Computed values

Q: What does r2SCAN meta-GGA give for monoclinic RbInI4O12 (space group C2) ((001) plane strained biaxially by +1%)?
A: The energy relative to the unstrained cell is 0.284 meV/atom and the mean in-plane stress, positive in tension is 0.485 GPa.

Q: What does AM05 give for PtAg3 (space group Pm-3m) (+1.2% shear strain between [001] and [110])?
A: The density of states within about 0.2 eV of the Fermi level is 0.286 states/eV per atom, the mean Fermi velocity is 8.462 10⁵ m/s, the energy relative to the unstrained cell is 0.415 meV/atom and the shear stress is 0.746 GPa.

Task: estimate the WC result for hexagonal CrRhAs (space group P-62m) (↑↑↓ spin order).
Answer: calculated band gap 0.00 eV
In experiments on CrRhAs (P-62m), the band gap is 0 eV (a metal, no gap).

Q: What does TASK give for monoclinic ZrMo2O8 (space group C2/m) (-1.6% axial strain in the [001] direction)?
A: The mean electron effective mass is 1.04 electron masses.

Q: What does DFT (PBEsol) give for HfPd2CoSi4 (space group Pm)?
A: The formation energy is -0.57 eV per atom.

Task: estimate the r2SCAN meta-GGA result for tetragonal CoPd2Ni9 (space group I4/mmm) (I4/mmm-ordered, unlike-pair fraction 67%).
Answer: volume 11.4 Å³ per atom

Q: What does r2SCAN meta-GGA give for cubic Pb2FeWO6 (space group Fm-3m)?
A: The volume is 12.7 Å³ per atom.

Task: estimate the MACE-MPA-0 (machine-learned potential) result for hexagonal MoRuGe (space group P-6m2).
Answer: shear modulus (Hill average) 62.84 GPa, Young's modulus (Hill average) 176.4 GPa, elastic constant C11 441.6 GPa, elastic constant C12 350.4 GPa, elastic constant C13 171.5 GPa and elastic constant C33 481.0 GPa

Q: What does r2SCAN meta-GGA give for tetragonal Cu5Au2Al (space group I4/mmm) (at the lattice parameters of Cu5Zn2Al)?
A: The density of states within about 0.2 eV of the Fermi level is 0.263 states/eV per atom, the shear modulus (Hill average) is 63.74 GPa, the Young's modulus (Hill average) is 175.4 GPa, the elastic constant C11 is 304.0 GPa, the elastic constant C12 is 220.4 GPa and the elastic constant C13 is 217.1 GPa.

Q: What does rev-vdW-DF2 give for trigonal YHBrI (space group P-3m1)?
A: The calculated smallest direct gap is 3.255 eV.

Q: What does DFT (PBEsol) give for cubic SrNi3O4 (space group Pm-3n) (at the lattice parameters of CaNi3O4)?
A: The density of states within about 0.4 eV of the Fermi level is 0.443 states/eV per atom and the largest spin moment on one atom is 0.000 μB.

Q: What does r²SCAN+rVV10 give for B2 TiAu (space group Pm-3m) (pressure: 7.5 GPa)?
A: The density of states within about 0.2 eV of the Fermi level is 0.770 states/eV per atom, the mean Fermi velocity is 3.618 10⁵ m/s, the spin polarisation near the Fermi level is 19.97 % and the largest spin moment on one atom is 0.852 μB.
Experimentally, TiAu (orthorhombic Pmma) at ambient pressure has an ordered moment of 0.15 μB (for Ti, neutron diffraction).

Q: What does DFT (PBEsol) give for hexagonal MgNi2Te3 (space group P6_322) ((0001) plane strained biaxially by +1.6%)?
A: The density of states within about 0.4 eV of the Fermi level is 0.599 states/eV per atom, the energy relative to the unstrained cell is 3.728 meV/atom and the mean in-plane stress, positive in tension is 1.883 GPa.

Q: What does MACE-MPA-0+D3(BJ) (machine-learned potential) give for hexagonal InAl3Se4 (space group P6_3mc)?
A: The shear modulus (Hill average) is 17.38 GPa, the Young's modulus (Hill average) is 44.20 GPa, the elastic constant C11 is 68.28 GPa, the elastic constant C12 is 25.48 GPa, the elastic constant C13 is 15.49 GPa and the elastic constant C33 is 47.98 GPa.

Task: estimate the PBEsol+DMFT result for V2CrS4Se2 (space group P3m1) (+0.75% biaxial strain in the (0001) plane).
Answer: largest lasting moment of a d shell in the paramagnet 0.491 μB, largest instantaneous moment of a d shell 2.038 μB and mass enhancement of the quasiparticles 1.502

Q: What does r²SCAN+D3(BJ) give for rhombohedral CuInSn2O6 (space group R3)?
A: The density of states within about 0.2 eV of the Fermi level is 0.740 states/eV per atom.

Task: estimate the DFT (PBEsol) result for rhombohedral CdCr2VO6 (space group R3).
Answer: lowest optical phonon at the zone centre (negative if imaginary) 106.2 cm⁻¹

Task: estimate the DFT (PBEsol) result for NiPt (space group Pmma) (at 6 GPa).
Answer: net magnetic moment 0.48 μB per atom
Experiment gives NiPt (disordered, Fm-3m) at ambient pressure a saturation moment per atom of 0.25 μB (disordered, vibrating sample magnetometer).

Q: What does SG4 give for monoclinic Pb3BeSSe3 (space group Cm)?
A: The formation energy is -0.44 eV per atom.

Task: estimate the TPSSh result for rhombohedral Ge4STe3 (space group R3m) ((0001) plane strained biaxially by +1%).
Answer: calculated band gap 0.62 eV

Q: What does r²SCAN+rVV10 give for rhombohedral CrNiF6 (space group R-3)?
A: The largest spin moment on one atom is 1.826 μB.

Q: What does DFT (PBEsol) give for orthorhombic Mg2PSb3 (space group Cmc2_1) (remark: doubtful: the gap is so narrow that the bands may be crossed or inverted)?
A: The calculated band gap is 0.11 eV.

Q: What does r2SCAN meta-GGA give for rutile VO2 ([001]–[100] shear strain: +1.5%)?
A: The density of states within about 0.2 eV of the Fermi level is 0.458 states/eV per atom, the spin polarisation near the Fermi level is 100 %, the largest spin moment on one atom is 0.957 μB, the energy relative to the unstrained cell is 0.902 meV/atom and the shear stress is 1.954 GPa.

Task: estimate the AM05 result for hexagonal Sn2Se (space group P6_3/mmc) (remark: doubtful).
Answer: density of states within about 0.2 eV of the Fermi level 0.395 states/eV per atom